Simulation summary

formula & symmetry & system & method & remark & result & experiment \\
\hline
TaNb$_{3}$N$_{4}$ & R$\bar{3}$m & at 8 GPa & revTPSS & - & density of states within about 0.2 eV of the Fermi level 0.422 states/eV per atom & - \\
Cu$_{2}$TeSe & P$\bar{6}$m2 & -2% biaxial strain in the (0001) plane & MS2 & - & density of states within about 0.2 eV of the Fermi level 0.522 states/eV per atom; energy relative to the unstrained cell 5.041 meV/atom; mean in-plane stress, positive in tension -1.975 GPa & - \\
GaAl & R$\bar{3}$m & -1% biaxial strain in the (0001) plane & DFT (PBEsol) & - & density of states within about 0.2 eV of the Fermi level 0.395 states/eV per atom; mean Fermi velocity 13.98 10⁵ m/s & - \\
LaRhGe$_{3}$ & I4mm & +3% biaxial strain in the (110) plane & DFT (PBEsol) & - & density of states within about 0.2 eV of the Fermi level 0.311 states/eV per atom; energy relative to the unstrained cell 19.17 meV/atom; mean in-plane stress, positive in tension 5.160 GPa & - \\
CeRhIn$_{5}$ & P4/mmm & -1.2% biaxial strain in the (001) plane & DFT (PBE) & - & density of states within about 0.2 eV of the Fermi level 0.985 states/eV per atom; spin polarisation near the Fermi level 48.33 %; largest spin moment on one atom 0.694 μB; energy relative to the unstrained cell 2.948 meV/atom; mean in-plane stress, positive in tension -1.551 GPa & unstrained CeRhIn5 (P4/mmm): ordered moment 0.8 μB (for Ce, approximate value) \\
InSb & P4/nmm & - & PBE+D3(BJ) & doubtful & density of states within about 0.2 eV of the Fermi level 0.325 states/eV per atom; mean Fermi velocity 6.335 10⁵ m/s; Drude plasma energy (along c) 3.211 eV; resistivity times mean free path, ρλ (mean over directions) 25.19 10⁻¹⁶ Ω m²; resistivity times mean free path, ρλ (along c) 31.57 10⁻¹⁶ Ω m² & - \\
NbMo$_{2}$S$_{3}$Se$_{3}$ & P3m1 & +1.5% biaxial strain in the (0001) plane & GFN1-xTB (tight binding) & doubtful: it relaxed to a cell whose proportions differ from the given one's by over 8% & density of states within about 0.2 eV of the Fermi level 0.578 states/eV per atom; energy relative to the unstrained cell 4.044 meV/atom; mean in-plane stress, positive in tension 2.255 GPa & - \\
silver & Fm$\bar{3}$m & at 3 GPa & DFT (PBEsol) & - & density of states within about 0.2 eV of the Fermi level 0.259 states/eV per atom; mean Fermi velocity 14.28 10⁵ m/s; Drude plasma energy (mean over directions) 9.299 eV; resistivity times mean free path, ρλ (mean over directions) 8.226 10⁻¹⁶ Ω m² & Ag (Fm-3m) at ambient pressure: plasma energy 9.2 eV (Drude fit with constant interband permittivity) \\
L12 Pt$_{3}$Fe & - & - & DFT (PBEsol) & not the ground state & density of states within about 0.2 eV of the Fermi level 1.173 states/eV per atom; mean Fermi velocity 2.973 10⁵ m/s; spin polarisation near the Fermi level -37.38 %; largest spin moment on one atom 3.185 μB; Drude plasma energy (mean over directions) 5.860 eV; resistivity times mean free path, ρλ (mean over directions) 7.485 10⁻¹⁶ Ω m² & ordered moment 3.3 μB (for Fe) \\
CoFe & R$\bar{3}$m & - & DFT (PBE) & - & density of states within about 0.2 eV of the Fermi level 1.340 states/eV per atom; mean Fermi velocity 2.698 10⁵ m/s; spin polarisation near the Fermi level -15.13 %; largest spin moment on one atom 2.254 μB & CoFe (Pm-3m): ordered moment 2.9 μB (for Fe) \\
RuPtO$_{4}$ & Cmmm & +0.5% uniaxial strain along [010] & DFT (PBE) & - & density of states within about 0.2 eV of the Fermi level 0.613 states/eV per atom & - \\
MoCoSi & F$\bar{4}$3m & on the lattice of HfCoSi & MS2 & - & density of states within about 0.2 eV of the Fermi level 1.027 states/eV per atom; mean Fermi velocity 1.910 10⁵ m/s; largest spin moment on one atom 0.550 μB & - \\
CuGeSb2Se5 & P3m1 & - & DFT (PBE) & - & density of states within about 0.2 eV of the Fermi level 0.448 states/eV per atom & - \\
AuGaPAs & R3m & - & DFT (LDA) & - & density of states within about 0.2 eV of the Fermi level 0.381 states/eV per atom; mean Fermi velocity 6.355 10⁵ m/s & - \\
ZrTe2 & P-3m1 & - & rev-vdW-DF2 & - & density of states within about 0.2 eV of the Fermi level 0.315 states/eV per atom; mean Fermi velocity 4.832 10⁵ m/s & - \\
NbWCN & Pmm2 & +2.25% shear strain between [010] and [001] & DFT (r2SCAN) & - & density of states within about 0.2 eV of the Fermi level 0.103 states/eV per atom; energy relative to the unstrained cell 3.787 meV/atom; shear stress 4.897 GPa & - \\
TaWS$_{2}$Se$_{2}$ & P3m1 & +3% biaxial strain in the (0001) plane & PBE+D3(BJ) & - & density of states within about 0.2 eV of the Fermi level 0.434 states/eV per atom; energy relative to the unstrained cell 25.02 meV/atom; mean in-plane stress, positive in tension 6.696 GPa & - \\
ZrIn$_{3}$ & Pm$\bar{3}$m & - & DFT (PBEsol) & - & density of states within about 0.2 eV of the Fermi level 0.566 states/eV per atom; shear modulus (Hill average) 22.14 GPa; Young's modulus (Hill average) 61.04 GPa; elastic constant C11 102.0 GPa; elastic constant C12 74.53 GPa; elastic constant C44 30.47 GPa & - \\
LaRu$_{3}$SiSb & P$\bar{6}$m2 & -0.8% uniaxial strain along [1-100] & DFT (PBEsol) & - & density of states within about 0.2 eV of the Fermi level 0.841 states/eV per atom; energy relative to the unstrained cell 0.715 meV/atom; uniaxial stress, positive in tension -1.402 GPa & - \\
HfTi$_{4}$N$_{5}$ & I4/m & -4.5% biaxial strain in the (100) plane & DFT (r2SCAN) & - & density of states within about 0.2 eV of the Fermi level 0.388 states/eV per atom; energy relative to the unstrained cell 91.27 meV/atom; mean in-plane stress, positive in tension -35.27 GPa & - \\
HfZr$_{4}$CN$_{4}$ & R3m & - & DFT (PBE) & - & density of states within about 0.2 eV of the Fermi level 0.316 states/eV per atom & - \\
AlB2-type WB2 & P6/mmm & - & revPBE & - & density of states within about 0.2 eV of the Fermi level 0.477 states/eV per atom; mean Fermi velocity 7.091 10⁵ m/s & - \\
zirconium monosulfide & P4/nmm & - & DFT (LDA) & - & density of states within about 0.2 eV of the Fermi level 0.573 states/eV per atom; mean Fermi velocity 5.973 10⁵ m/s & - \\
lanthanum ferrite & Pm$\bar{3}$m & at 20 GPa & DFT (PBEsol) & - & density of states within about 0.2 eV of the Fermi level 0.484 states/eV per atom; spin polarisation near the Fermi level -66.85 %; largest spin moment on one atom 2.139 μB & LaFeO3 (Pnma) at ambient pressure: ordered moment 4.4 μB (for Fe, 110 K, neutron powder diffraction) \\
ZrTiN2 & P4/mmm & - & DFT (PBE) & - & density of states within about 0.2 eV of the Fermi level 0.408 states/eV per atom; mean Fermi velocity 7.441 10⁵ m/s & - \\
TaSi & Cmmm & - & DFT (LDA) & - & density of states within about 0.2 eV of the Fermi level 0.411 states/eV per atom; mean Fermi velocity 8.350 10⁵ m/s & - \\
PbO & P42/mmc & - & DFT (PBE) & doubtful & density of states within about 0.2 eV of the Fermi level 0.390 states/eV per atom; mean Fermi velocity 2.540 10⁵ m/s & - \\
TaVMoSi6 & P2 & at 1.5 GPa & PW91 & - & density of states within about 0.2 eV of the Fermi level 0.402 states/eV per atom & - \\
TiOsAs & P31m & on the lattice of TiOsP & DFT (LDA) & - & density of states within about 0.2 eV of the Fermi level 0.690 states/eV per atom & - \\
Ba$_{2}$TiTaO$_{6}$ & P4/mmm & +1.6% uniaxial strain along [001] & DFT (r2SCAN) & - & density of states within about 0.2 eV of the Fermi level 0.242 states/eV per atom; energy relative to the unstrained cell 2.420 meV/atom; uniaxial stress, positive in tension 3.790 GPa & - \\
ZnAg$_{3}$ & P6$_{3}$/mmc & - & DFT (r2SCAN) & - & density of states within about 0.2 eV of the Fermi level 0.232 states/eV per atom & - \\
HfSnS$_{3}$Se & - & two-dimensional structure & rev-vdW-DF2 & - & density of states within about 0.2 eV of the Fermi level 0.100 states/eV per atom & - \\